Simulation summary

[DFT-PBEsol] CdC2N2S2 (C2/c): volume = 18.6 Å³/atom
[r2SCAN+D4] FrAuSe (#63): volume = 37.6 Å³/atom
[optB88-vdW] Zn2TeSe (#99): volume = 26.1 Å³/atom
[DFT-PBEsol] Ac (Fm-3m): volume = 42.2 Å³/atom
[PET-OMAD-S (machine-learned potential)] Ti5Re3 (#25): volume = 15.3 Å³/atom
[rev-vdW-DF2] GeSbTe (#52): volume = 33.4 Å³/atom
[hybrid DFT (HSE06)] TaMoAs4 (P2/m): volume = 17.2 Å³/atom
[DFT-PBEsol] Hf5ScRu4Ga2 (#139): volume = 16.9 Å³/atom
[MACE-MPA-0 (machine-learned potential)] YNbN2O (#26): volume = 13.5 Å³/atom
[GFN1-xTB (tight binding)] cubic BAs (#216): volume = 13.1 Å³/atom; vs measured: volume 13.63 Å³/atom (diffraction)
[SevenNet-l3i5 (machine-learned potential)] Bi2O2Se (I4/mmm): volume = 19.1 Å³/atom; vs measured: volume 18.49 Å³/atom (diffraction)
[rev-vdW-DF2] SnGeAs4Te8 (#12): volume = 28.5 Å³/atom
[DFT-PBEsol] RbCaF3 (#127): volume = 17.3 Å³/atom; vs measured: RbCaF3 (Pm-3m): volume 17.56 Å³/atom (diffraction)
[DFT-PBEsol] PuB2C (#166): volume = 10.9 Å³/atom
[MACE-MPA-0 (machine-learned potential)] LiNbWO6 (#113): volume = 12.0 Å³/atom; vs measured: volume 11.29 Å³/atom (diffraction)
[rev-vdW-DF2] In3Se4 (#12): volume = 25.6 Å³/atom